[DFT (r2SCAN)] Sn2GeSi9 (space group P1, No. 1), Sn-site Al (AlSn) (next to 2 Ge and 2 Si), substitution level 1/4: a = 3.894 Å, b = 6.956 Å, lattice parameter c = 10.54 Å, average bond length at the dopant site (4 nearest neighbors) = 2.456 Å, ΔV_atom/V_atom = -1.575 %
[r2SCAN+D3(BJ)] ordered WSe1.5Te0.5 (space group P-6m2, No. 187), Se-site As (AsSe) (site 3 of 3), substitution level 1/18: a = 3.358 Å, lattice parameter c = 26.50 Å, average bond length at the dopant site (3 nearest neighbors) = 2.534 Å, ΔV_atom/V_atom = -0.461 %
[DFT (r2SCAN)] InGa5Sb6 (space group P2, No. 3), Sb-site Sn (SnSb) (next to 3 Ga and 1 In), substitution level 1/12: a = 6.175 Å, b = 6.184 Å, lattice parameter c = 9.857 Å, average bond length at the dopant site (4 nearest neighbors) = 2.668 Å, ΔV_atom/V_atom = -0.088 %
[DFT (PBEsol)] La2Pd3AuAs4 (space group C222, No. 21), La-site Y (YLa), substitution level 1/6: a = 6.283 Å, b = 6.287 Å, lattice parameter c = 9.842 Å, average bond length at the dopant site (18 nearest neighbors) = 3.362 Å, ΔV_atom/V_atom = -0.603 %
[hybrid DFT (HSE06)] Cd4OF6 (space group P42/nmc, No. 137): a = 7.540 Å, lattice parameter c = 5.443 Å [experiment: a = 7.499, c = 5.406 Å (293 K, diffraction)]
[DFT (r2SCAN)] MgCdHgTe3 (space group Cm), Al substituting for Hg, 1 in 6: a = 15.22 Å, b = 4.683 Å, lattice parameter c = 6.467 Å, average bond length at the dopant site (4 nearest neighbors) = 2.658 Å, ΔV_atom/V_atom = -0.131 %
[DFT (r2SCAN)] SrTaNO2 (space group I4cm, No. 108), N-site C (CN), substitution level 1/8: a = 5.593 Å, lattice parameter c = 8.445 Å, d_avg (doped site to nearest atom) = 1.916 Å, ΔV_atom/V_atom = 0.286 %
[hybrid DFT (HSE06)] Ga3Al4BN8 (space group Cm, No. 8): a = 9.903 Å, b = 6.134 Å, lattice parameter c = 7.258 Å